DFT results

DFT (PBEsol) gives CsInNb2O7 (P4/mmm) (on the lattice of CsLaNb2O7) (remark: doubtful) an electronic density of states near the Fermi level (within about 0.4 eV) of 0.118 states/eV per atom.

DFT (PBE) predicts that a two-dimensional crystal of Al3 S1 Se2 (remark: doubtful) has an effective mass of electrons of 0.52 m₀.

MACE-MPA-0+D3(BJ) (machine-learned potential) predicts that S3 Se1 Te2 Zn6 (P3m1) (ε_biax = +1.6% in the (0001) plane, all other strains zero) has an energy relative to the unstrained structure of 4.755 meV/atom and an average in-plane stress (tensile positive) of 1.999 GPa.

RPBE predicts that Ba1 Bi1 Na1 O6 Zr1 (F-43m) ((001) in-plane biaxial strain of -0.5%) has a calculated electronic band gap of 1.7 eV.

MACE-MPA-0+D3(BJ) (machine-learned potential) gives Ga1 N6 Y5 (P-6m2) a lowest optical phonon frequency at Γ (imaginary shown as negative) of 87.54 1/cm.

DFT (PBEsol) gives MgCdZn2O4 (P3m1) (P3m1 order with 10% unlike pairs) a ΔEf of -1.6 eV per atom.

GW (G0W0 from PBE) gives ordered Mg0.5Hg0.5S (P-4m2) ((001) in-plane biaxial strain of -1.2%) a calculated smallest direct gap of 1.979 eV.

r2SCAN meta-GGA predicts that FePS3 (C2/m) (remark: not the ground state) has a net magnetic moment μ of 0.0 μ_B/atom.

PET-OMat-S (machine-learned potential) gives Al1 La1 N3 Sc1 (I4mm) (remark: without LO-TO splitting) an ω_max(Γ) of 757 1/cm.

rVV10 gives C2 Si1 Ta1 (P-4m2) a total density of states (TDOS) at EF of 0.514 states/eV per atom and a Fermi velocity averaged over the Fermi surface of 4.022 10⁵ m/s.

LAK gives Hf1 Pt1 Si1 (F-43m) (uniaxial [001] strain of +2%) an energy relative to the unstrained structure of 3.376 meV/atom and a σ (uniaxial, tension positive) of 2.872 GPa.

DFT (PBEsol) gives In1 Li1 S2 (P3m1) (remark: without LO-TO splitting) an ω_max(Γ) of 420 1/cm. As measured, In1 Li1 S2 (Pna21) has a highest zone-centre phonon of 400.4 cm⁻¹ (single crystal, polarized infrared reflectivity fit).

DFT (PBE) predicts that rhombohedral BaTiO3 (R3m) (external pressure of 5 GPa) has a static dielectric constant of 50. In experiments on BaTiO3 (trigonal, R3m) at ambient pressure, the static permittivity is 500 (173 to 203 K, approximate, below 1e8 Hz).

MACE-MPA-0 (machine-learned potential) gives Al1 Cr2 Se6 V1 (R3) a lowest optical phonon frequency at Γ (imaginary shown as negative) of 106.3 1/cm.

PET-OMat-S (machine-learned potential) predicts that MnP-type NiSi ((001) in-plane biaxial strain of +1%) has a lowest optical phonon frequency at Γ (imaginary shown as negative) of 155.3 1/cm.

SevenNet-l3i5 (machine-learned potential) gives antiperovskite Ca3AuN a bulk modulus K of 53 GPa.